Computed values

Formula & Space group & Case & Functional & Remark & Calculated E_g [eV] & experiment \\
\hline
half-Heusler TiPtGe & F-43m & +0.8% uniaxial strain along [001] & GW (G₀W₀@PBE) & - & 1.20 & - \\
Cs2SnI6 & Fm-3m & - & r2SCAN0 & - & 1.59 & - \\
Ca2 Fe1 H6 & Fm-3m & on the lattice of Ca2OsH6 & PBEsol & - & 1.23 & - \\
Pb2 S1 Se1 & R-3m & - & WC & - & 0.33 & PbS0.5Se0.5 (alloy, Fm-3m): band gap 0.33 eV (300 K) \\
TiSi2O6 & C2 & +1% biaxial strain in the (100) plane & r2SCAN & - & 4.71 & - \\
wurtzite GaAs & P63mc & - & r2SCAN & - & 0.97 & GaAs (zincblende, F-43m): band gap 1.42 eV (298 K) \\
O6 Pb2 Ru1 Zr1 & Pmm2 & - & vdW-DF-cx & - & 0.00 & - \\
Co1 Pt1 Ru1 Ta1 & Pmmm & at 7.5 GPa & PBE & - & 0.00 & - \\
zincblende AlAs & F-43m & +2.25% biaxial strain in the (001) plane & HSE06@PBE & - & 1.83 & unstrained AlAs (F-43m): band gap 2.2 eV (0 K) \\
Cs2 I6 K1 Sc1 & Fm-3m & - & PBEsol & - & 2.35 & - \\
Mo1 S2 Se2 W1 & P-6m2 & +1% uniaxial strain along [1-100] & HSE06@PBE & - & 0.92 & Mo1 S2 Se2 W1 (alloy, P63/mmc): optical gap 1.74 eV (nanostructure, UV-Vis absorbance) \\
Pt1 S2 & - & 2D form, on the lattice of PtSe2 & PBE & - & 1.37 & - \\
Co1 H1 Se2 & Cmcm & on the lattice of HFeSe2 & LDA & - & 0.00 & - \\
As3 In4 P1 & Amm2 & - & PBE & - & 0.00 & - \\
Hf3 O8 Zr1 & P-42m & -0.5% biaxial strain in the (001) plane & PBE0@PBE & - & 7.14 & - \\
Mn1 Ni1 Te4 Zn2 & Pmm2 & -2% biaxial strain in the (001) plane & PBEsol & doubtful & 0.00 & - \\